Computed values

Formula, Space group, System, Method, Remark, Result, measured
BaRh2Ga, "R-3m, no. 166", -, PBEsol, -, mean atomic volume 23 Å3/atom, -
AuAlSe2O8, "C2/m, no. 12", -, rMS-RPBEl, -, calculated smallest direct gap 1.960 eV, -
ordered AlAs0.4Sb0.6, "R3m, no. 160", -, WC, -, CBM effective mass 0.10 m0, -
SrAg5, F-43m, -, MS-B86bl, -, electronic DOS in a window of about ±0.4 eV centered on the Fermi energy 0.430 states/eV per atom, -
Cu3Si, "Pm-3m, no. 221", keeping the Ni3Si lattice, r2SCAN, -, e-ph coupling constant 0.197; electron mean free path (EMFP) at 300 K 23.94 nm, -
ScNiBi, F-43m, on the lattice of YNiBi, PBEsol, -, calculated energy gap 0.2 eV, -
InSnBi, "F-43m, no. 216", -, MS2, -, electronic DOS in a window of about ±0.2 eV centered on the Fermi energy 0.409 states/eV per atom; Fermi-surface average of vF 7.338 10⁵ m/s, -
CrSiTe3, "R-3, no. 148", +2.4% uniaxial strain parallel to [1-100], rVV10, -, mean atomic volume 29 Å3/atom, -
Ag2ZnTiS4, I-4, -, HSE06, -, ΔEf -0.8 eV per atom, -
YAgSn2S4, "P2/m, no. 10", "under uniaxial strain of +2% in the [001] direction, other dimensions fixed", r2SCAN, -, mean nearest-neighbour distance 2.822 Å; shortest Y–neighbor distance in the first coordination shell 2.782 Å; longest Y bond length in the first coordination shell 2.784 Å, -
Ca2MgPAs, "Cmc21, no. 36", under biaxial strain of +0.8% in the (010) plane, PBEsol, without LO-TO splitting, highest Γ-point phonon frequency 346 cm-1, -
LiPd2Sn, "Fm-3m, no. 225", keeping the ZrPd2Sn lattice, HSE06, -, lowest zone-center optical phonon frequency (negative if imaginary) 64.91 cm-1, -
ordered Cs0.5K1.5S, "P-4m2, no. 115", -, MACE-MPA-0 (machine-learned potential), without LO-TO splitting, highest Γ-point phonon frequency 169 cm-1, -
NbAu4, "C2/m, no. 12", -, SevenNet-l3i5 (machine-learned potential), -, bulk elastic modulus 150 GPa, -
zinc-blende BP, -, under biaxial strain of -3% in the (110) plane, PET-OMat-S (machine-learned potential), -, mean atomic volume 11 Å3/atom, unstrained BP (F-43m): volume 11.68 Å³/atom (diffraction)
ScPt2Pb, "Fm-3m, no. 225", keeping the ScCo2Pb lattice, rMS-RPBEl, -, electronic DOS in a window of about ±0.2 eV centered on the Fermi energy 0.440 states/eV per atom; Fermi-surface average of vF 7.002 10⁵ m/s, -